DFT results

1. rhombohedral Au₂SbSn (R3̄m, no. 166): r2SCAN modulus of rigidity 18.7 GPa, Young's modulus of elasticity 52.3 GPa, Poisson's ratio σ 0.40, crystal density 11.4 g/cm^3, bulk modulus 86.8 GPa, universal anisotropy 9.7
2. tetragonal Au₂Hf₃Zr (P4mm, no. 99): r2SCAN modulus of rigidity 60.1 GPa, Young's modulus of elasticity 157 GPa, Poisson's ratio σ 0.31, crystal density 13.8 g/cm^3, bulk modulus 138 GPa, universal anisotropy 0.58
3. ThTaN3 (Pm-3m): r2SCAN modulus of rigidity 151 GPa, Young's modulus of elasticity 379 GPa, Poisson's ratio σ 0.26, crystal density 11.4 g/cm^3, bulk modulus 259 GPa, universal anisotropy 0.24
4. Cu2Mn3Ti(PO4)6 (P1): r2SCAN+U modulus of rigidity 46.4 GPa, Young's modulus of elasticity 120 GPa, Poisson's ratio σ 0.30, crystal density 3.53 g/cm^3, bulk modulus 97.1 GPa, universal anisotropy 0.57
5. SrCa2Si6 (C2/m): r2SCAN modulus of rigidity 38.9 GPa, Young's modulus of elasticity 97.0 GPa, Poisson's ratio σ 0.25, crystal density 2.80 g/cm^3, bulk modulus 59.9 GPa, universal anisotropy 1.5
6. orthorhombic Al₂Au₃Sr₃ (Cmcm, no. 63): r2SCAN modulus of rigidity 17.8 GPa, Young's modulus of elasticity 47.0 GPa, Poisson's ratio σ 0.32, crystal density 7.31 g/cm^3, bulk modulus 43.0 GPa, universal anisotropy 0.65
7. orthorhombic Ge₃O₈Sn (Immm, no. 71): r2SCAN modulus of rigidity 125 GPa, Young's modulus of elasticity 319 GPa, Poisson's ratio σ 0.27, crystal density 6.42 g/cm^3, bulk modulus 228 GPa, universal anisotropy 1.5
8. MnTi3Se6 (R-3): r2SCAN modulus of rigidity 36.8 GPa, Young's modulus of elasticity 88.9 GPa, Poisson's ratio σ 0.21, crystal density 5.28 g/cm^3, bulk modulus 49.4 GPa, universal anisotropy 0.30
9. monoclinic AuSbSe (Cm, no. 8): r2SCAN+rVV10 modulus of rigidity 20.4 GPa, Young's modulus of elasticity 52.2 GPa, Poisson's ratio σ 0.28, crystal density 9.03 g/cm^3, bulk modulus 29.0 GPa, universal anisotropy 5.8
10. tetragonal MnO₄Sr₂ (I4/mmm, no. 139): r2SCAN+U modulus of rigidity 85.1 GPa, Young's modulus of elasticity 212 GPa, Poisson's ratio σ 0.24, crystal density 5.45 g/cm^3, bulk modulus 137 GPa, universal anisotropy 0.10 [experiment: bulk modulus 129 GPa (layered perovskite, quoted from earlier high-pressure experiment)]
11. monoclinic CKN₃O₂ (P2₁/c, no. 14): r2SCAN modulus of rigidity 8.3 GPa, Young's modulus of elasticity 21.4 GPa, Poisson's ratio σ 0.29, crystal density 2.01 g/cm^3, bulk modulus 15.3 GPa, universal anisotropy 1.3
12. tetragonal Pt₅SiTl (P4/mmm, no. 123): r2SCAN modulus of rigidity 60.5 GPa, Young's modulus of elasticity 165 GPa, Poisson's ratio σ 0.37, crystal density 17.6 g/cm^3, bulk modulus 206 GPa, universal anisotropy 0.79